DFT results

According to rev-vdW-DF2, AgNb in #51 (using the MoAg cell parameters) has an average DOS within approximately ±0.2 eV of the Fermi level of 0.569 states/eV per atom and a Fermi velocity averaged over the Fermi surface of 4.987 10⁵ m/s.

According to PBE+D3(BJ), CdCl2 in R-3m (+1.5% uniaxial strain along [1-100], other dimensions held) has an E_strained − E_unstrained of 0.534 meV per atom and an axial stress under uniaxial loading (tensile positive) of 0.791 GPa.

According to rSCAN, ordered AlTe0.375Se0.375S0.25 in #6 has a hole conductivity effective mass (directional harmonic mean) of 0.337 m₀.

At the Tersoff (force field) level, ordered Si0.125Ge0.875 in #156 (under uniaxial strain of -3% in the [0001] direction) shows an average volume per atom of 22 Å3/atom.

At the vdW-DF-cx level, La3Si2N3O4 in Immm (+1.5% biaxial strain in the (001) plane) shows an average volume per atom of 12 Å3/atom.

According to DFT (PBEsol), Ta3NbTi2C6 in C2 (at 10 GPa) has an average DOS within approximately ±0.4 eV of the Fermi level of 0.304 states/eV per atom.

According to DFT (LDA), ordered Sc0.5Al0.5N in #12 has a calculated min. direct gap of 1.593 eV.

At the DFT (PBEsol) level, ZnCd2Te3 in #119 shows a calculated min. direct gap of 0.593 eV.

According to DFT (r2SCAN), RuWTa in #156 has an average DOS within approximately ±0.2 eV of the Fermi level of 0.915 states/eV per atom and a Fermi velocity averaged over the Fermi surface of 4.431 10⁵ m/s.

According to DFT (PBEsol), Ca2SnSb in Amm2 (+0.8% biaxial strain in the (010) plane) has a longest Ca bond length in the first coordination shell of 3.227 Å and an out-of-plane strain ε⊥ for the (010) orientation of -0.519 %.

At the DFT (PBE) level, gamma-CuTi (at 2 GPa) (remark: without LO-TO splitting) shows a highest phonon wavenumber at q = 0 (without LO–TO splitting) of 306 1/cm.

According to DFT (PBE), TiVO3 in R-3 (+2% biaxial strain in the (11-20) plane, other dimensions held) has a mean NN distance of 1.971 Å, a shortest V–neighbor distance in the first coordination shell of 2.077 Å and a longest V bond length in the first coordination shell of 2.119 Å.

At the DFT (PBE) level, Ta2NbMoC4 in Cm (+2.4% biaxial strain in the (001) plane, other dimensions held) shows an average DOS within approximately ±0.2 eV of the Fermi level of 0.313 states/eV per atom, an E_strained − E_unstrained of 27.32 meV per atom and a half-trace of the in-plane stress tensor (compression negative) of 16.40 GPa.

At the DFT (PBE) level, Co4B3 in #15 (under uniaxial strain of -0.5% in the [001] direction) shows a longest Co bond length in the first coordination shell of 2.240 Å and a mean lateral strain ε_lat of 0.157 %.

At the DFT (PBEsol) level, MgGeZn4O6 in #156 (remark: doubtful: it includes the strain energy of another functional's geometry) shows a formation energy from the elements of -1.6 eV/atom.

At the DFT (r2SCAN) level, AlGa2P2Sb in #156 shows a bulk elastic modulus of 74 GPa.

In the lab, unstrained SiC (8-layer polytype, P63mc) shows a volume of 10.34 Å³/atom (diffraction). At the r²SCAN+D3(BJ) level, 8H-SiC in P63mc (-4.5% uniaxial strain along [0001]) shows an average volume per atom of 10 Å3/atom.

When Fe (α, Im-3m) is measured, the Debye temperature is 470 K (bulk). At the SCAN level, Fe (iron) in #225 (remark: doubtful) shows a Debye temperature (elastic) of 737.3 K.

At the TPSS level, β-lithium aluminide (under uniaxial strain of +3% in the [001] direction) shows an average DOS within approximately ±0.2 eV of the Fermi level of 0.164 states/eV per atom, a Fermi velocity averaged over the Fermi surface of 5.805 10⁵ m/s, an E_strained − E_unstrained of 1.161 meV per atom and an axial stress under uniaxial loading (tensile positive) of 1.304 GPa.

According to DFT (PBE), Pt2Si in P63/mmc (at 3 GPa) has an average DOS within approximately ±0.2 eV of the Fermi level of 0.425 states/eV per atom.

According to rigid-ion Morse (force field), ordered Sn0.5Ge0.25Si0.25O2 in #47 (under uniaxial strain of -1.6% in the [100] direction) has an average volume per atom of 10 Å3/atom.

At the DFT (PBE) level, Cu2AgCo5 in #6 ((100)-plane biaxial strain: +0.8%) shows a net magnetization of 1.1 μB/atom.

At the GW (G₀W₀@PBE) level, ordered AlSe0.5S0.5 in #187 ((0001)-plane biaxial strain: +0.8%) shows a calculated E_gap of 2.1 eV.

At the SevenNet-l3i5 (machine-learned potential) level, Pd2CaAs2 in #139 ((001)-plane biaxial strain: +1%) shows an average volume per atom of 20 Å3/atom.